evGW@r2SCAN predicts that Ga2Hf2O7 (C2/m, #12) has a calculated energy band gap of 5.05 eV.
SCAN gives MnV4W (I-4m2, #119) a calculated energy band gap of 0.00 eV.
LDA predicts that KSiTl (P-6m2, #187) has a calculated energy band gap of 0.00 eV.
HSE06 predicts that Cr5Ti (C2/m, #12) (-2.4% biaxial strain in the (010) plane, other dimensions held) has a calculated energy band gap of 0.00 eV.
GAM predicts that CaPdSi (P4/nmm, #129) has a calculated energy band gap of 0.00 eV.
LDA predicts that S3Se5 (P1, #1) (at 2 GPa) has a calculated energy band gap of 1.22 eV.
rVV10 predicts that AlInTe3 (P21/m, #11) has a calculated energy band gap of 0.35 eV.
TM gives ordered Zr1.5Ti0.5Pd (Amm2, #38) a calculated energy band gap of 0.00 eV.
HISS gives FeMn4 (I4/m, #87) (remark: not the ground state; doubtful) a calculated energy band gap of 0.00 eV.
B3LYP predicts that hexagonal diamond Si (P63/mmc) (-3% biaxial strain in the (10-10) plane) (remark: doubtful: the step to a band edge, which was taken from another method's bands, may not hold here) has a calculated energy band gap of 1.09 eV. Experimentally, unstrained Si (4-layer polytype, P63/mmc) has a band gap of 1.2 eV (optical transmission).
r²SCAN predicts that GePb2SeTe2 (Imm2, #44) (on the lattice of Pb2SnSeTe2) has a calculated energy band gap of 0.90 eV.
PBEsol gives As4Ga3In4Sb3 (R3m, #160) a calculated energy band gap of 0.00 eV.